Computed values

AuIn2 in P4/nmm | PBEsol | volume per atom: 22.3 Å³ per atom [measured: AuIn2 (Fm-3m): volume 22.91 Å³/atom (diffraction)]
Ba2Cd4GeSi3Sr2 in #107 | r2SCAN | volume per atom: 27.4 Å³ per atom
Co2FeNPd in #123 | MACE-MPA-0 (machine-learned potential) | formation energy per atom: -0.08 eV/atom
RhRuSnZn in #216 | OFR2 | DOS near EF (about ±0.2 eV): 0.301 states/eV per atom | mean carrier speed at the Fermi energy: 7.500 10⁵ m/s
H3Hf3I3Se2Te in #8 | SevenNet-l3i5+D3(BJ) (machine-learned potential) | GH: 28.14 GPa | Young's modulus (Voigt–Reuss–Hill average): 73.95 GPa | highest zone-center phonon frequency of the computed cell: 1658 cm^-1 | E_mix (ref. HfTeHI and HfSeHI, both R3m): -1.688 meV per atom | Poisson's ratio (Voigt–Reuss–Hill average): 0.314
AlN3ScY in #156, under uniaxial strain of +0.8% in the [1-100] direction | PBEsol (remark: without LO-TO splitting) | highest Γ-point phonon frequency: 658 cm^-1
spinel germanium(IV) nitride, under uniaxial strain of -1.5% in the [111] direction | PET-OMat-S (machine-learned potential) | strain energy: 3.442 meV per atom | σ_uniaxial (tensile > 0): -7.218 GPa
Sr2SnI6 in C2/m, -1.5% biaxial strain in the (001) plane | rVV10 (remark: without LO-TO splitting) | highest Γ-point phonon frequency: 145 cm^-1